[r²SCAN] Ni₂LaP₂ (space group No. 139): volume = 15.4 Å³/atom [experimental value: volume 15.47 Å³/atom (diffraction)]
[r²SCAN] Al₂MgB₆ (space group No. 191): formation energy from the elements = -0.13 eV atom⁻¹
[PET-OMat-S (machine-learned potential)] Sc4CuRuAg4 (space group Cmmm): formation energy from the elements = -0.34 eV atom⁻¹
[HSE06] TiMoGe2Si2 (space group C2): density of states within about 0.2 eV of the Fermi energy = 0.225 states/eV per atom
[rVV10] Pt₄S₃Se₃Te₂ (space group No. 156), fixed Hf₄S₃Se₃Te₂ cell (remark: without LO-TO splitting): highest-frequency Γ mode without LO–TO splitting = 286 cm⁻¹
[r²SCAN] Ga₂MgSiN₄ (space group No. 121), biaxially strained by -1.5% in the (001) plane: strain along the (001) plane normal = 1.836 %
[PET-OMAD-S (machine-learned potential)] In₃Au₆Nb₂Ta (space group No. 65): bulk modulus B = 119 GPa
[r²SCAN] Al₅P₄As (space group No. 160): lowest optical-branch frequency at the BZ center (negative for an imaginary mode) = 66.66 cm⁻¹, average κL at 300 K = 57.24 W/(m K), basal-plane (⊥ c) lattice thermal conductivity at T = 300 K = 69.68 W/(m K), mean phonon thermal conductivity κph at 300 K, excluding phonon-isotope scattering = 57.24 W/(m K)
[MS1] Ag₂BaSb₄ (space group No. 70): density of states within about 0.4 eV of the Fermi energy = 0.230 states/eV per atom
[PBEsol] zinc gallate spinel, +1.5% uniaxial strain parallel to [110]: volume = 10.4 Å³/atom
[r2SCAN+rVV10] GaNi₈ (space group No. 139): density of states within about 0.2 eV of the Fermi energy = 0.991 states/eV per atom, spin polarisation of the electronic states near the Fermi level = -62.83 %, largest local spin magnetic moment μ_spin = 0.603 μB
[HSE06] ZnRuHf₂ (space group No. 225): elastic constant C44 = 76.33 GPa, Poisson's ratio (Hill) = 0.320, longitudinal sound speed in the polycrystalline material = 4.491 km/s, polycrystalline transverse sound velocity = 2.312 km/s, ΘD (elastic) = 296.5 K
[r2SCAN+rVV10] Co₂RuFeZr₂Sc₂ (space group No. 107): density of states within about 0.2 eV of the Fermi energy = 0.369 states/eV per atom
[DD-r2SCANH] AgKO₂ (space group No. 15), biaxially strained by +1% in the (001) plane: theoretical E_gap = 4.02 eV
[HSE06] In₂NaClBr₂ (space group No. 139) (remark: doubtful: the cell is unstable against strain in DFT): elastic constant C11 = 22.38 GPa, elastic constant C12 = 14.73 GPa, elastic constant C13 = 4.73 GPa, elastic constant C33 = 13.88 GPa, elastic constant C44 = -0.95 GPa
[PBEsol] W₂Pt₂TiHf (space group No. 44), fixed HfTiNi₂W₂ cell: lowest optical-branch frequency at the BZ center (negative for an imaginary mode) = -35.21 cm⁻¹
[PBEsol] In4Bi2SbSe (space group I-42m): elastic constant C33 = 44.41 GPa, elastic constant C44 = 12.05 GPa, frequency of the highest optical mode at Γ in the computed cell = 153.9 cm⁻¹, In₄Sb₃Se–In₄Bi₃Se mixing energy (I-42m endmembers as reference) = 6.240 meV/atom, Poisson's ratio (Hill) = 0.377, longitudinal sound speed in the polycrystalline material = 2.827 km/s
[r2SCAN+SOC] Cu3Ir4Si2 (space group P-3m1): density of states within about 0.2 eV of the Fermi energy = 0.503 states/eV per atom
[r²SCAN] SnTi₂ (space group No. 194): cell length a = 4.730 Å, c-axis length = 5.621 Å, ρ = 6.540 g/cc, mean NN distance = 2.757 Å, minimum first-shell distance around Sn = 2.731 Å, distance from tin to the furthest atom in its first coordination sphere = 3.071 Å [experimental value: a = 4.653, c = 5.7 Å (diffraction)]
[optB86b-vdW] Ti2AlN (space group P63/mmc), +1% biaxial strain in the (0001) plane: theoretical E_gap = 0.00 eV [experimental value: unstrained Ti2AlN (MAX phase, P63/mmc): band gap 0 eV (a metal, no gap)]
[optB88-vdW] Al₂AsBi (space group No. 122), fixed Ga₂AsBi cell: theoretical lowest direct band-gap energy E_dir = 0.655 eV
[HSE06] CdZn4SSe4 (space group I-4m2): theoretical E_gap = 2.16 eV
[PBEsol+DMFT] Pd₅FePt₂ (space group No. 139): theoretical E_gap = 0.00 eV
[r²SCAN] AlGa₂In₂Sb₅ (space group No. 44): formation energy from the elements = -0.23 eV atom⁻¹
[PBEsol] Sn₃Ge₃SiC (space group No. 6) (remark: doubtful: this method may have relaxed the cell to another structure than the given one): mean shortest distance from Ge to any other atom = 2.254 Å, mean shortest distance from Sn to any other atom = 2.629 Å
[r²SCAN] MgCaSe₂ (space group No. 166): lowest optical-branch frequency at the BZ center (negative for an imaginary mode) = 116.5 cm⁻¹, average κL at 300 K = 5.746 W/(m K), basal-plane (⊥ c) lattice thermal conductivity at T = 300 K = 5.365 W/(m K), κph ∥ c at 300 K = 6.507 W/(m K), mean phonon thermal conductivity κph at 300 K, excluding phonon-isotope scattering = 6.016 W/(m K)
[PET-MAD-S 1.6 (machine-learned potential)] wurtzite beryllium oxide (space group No. 186), under biaxial strain of +2% in the (10-10) plane, other dimensions fixed: strain energy per atom = 9.097 meV/atom, average in-plane stress (σxx + σyy)/2 (tensile > 0) = 10.15 GPa
[r²SCAN] RhAlF₆ (space group No. 148), +3% uniaxial strain parallel to [1-100]: strain energy per atom = 2.132 meV/atom, longitudinal stress in uniaxial tension (+) or compression (−) = 2.021 GPa
[HSE06] gallium phosphide (space group No. 187): theoretical E_gap = 0.00 eV [experimental value: GaP (F-43m): band gap 2.24 eV (300 K)]
[HSE06] Sr₃BaO₄ (space group No. 221), biaxially strained by +1% in the (001) plane: ρ = 5.214 g/cc, mean NN distance = 2.615 Å, minimum first-shell distance around Sr = 2.615 Å, distance from strontium to the furthest atom in its first coordination sphere = 2.658 Å, strain along the (001) plane normal = -0.630 %
[HISS] V₂Ta Laves phase (space group No. 227), -1% uniaxial strain parallel to [110]: volume = 14.6 Å³/atom [experimental value: unstrained V2Ta (Fd-3m): volume 15.29 Å³/atom (diffraction)]
[r²SCAN] CaSrF₄ (space group No. 141): volume = 14.8 Å³/atom